compound  symmetry  functional  result  experiment
Gd4CN2Se  R-3m, #166  DFT-r2SCAN  formation energy from the elements -1.5 eV per atom  -
ReTcTe4  P-1  r2SCAN+rVV10  net magnetization 0.0 Bohr magnetons per atom  -
LiCaVO4  P1, #1  DFT-r2SCAN  formation energy from the elements -2.9 eV per atom  -
NaTiF4  Pbcn, #60  r2SCAN+U  average volume per atom 13 A^3/atom  volume 13.21 Å³/atom (diffraction)